DFT results

| Crystal | Space group | experimental value | Method | Unit cell dimension a [Å] | Lattice parameter b [Å] | Unit cell dimension c [Å] |
|---|---|---|---|---|---|---|
| La3CuO2S3 | #62 | a = 14.032, b = 3.934, c = 12.521 Å (diffraction, on the paper's own axes) | vdW-DF3-opt2 | 13.976 | 3.916 | 12.446 |